## HfP2S6 (space group Fdd2), -0.5% biaxial strain in the (001) plane
PBEsol results
volume: 26.9 Å³/atom

## low cristobalite (SiO2), -1.5% uniaxial strain along [001]
Tersoff (force field) results
volume: 15.2 Å³/atom
experiment: unstrained SiO2 (P41212): volume 14.36 Å³/atom (301 K, diffraction)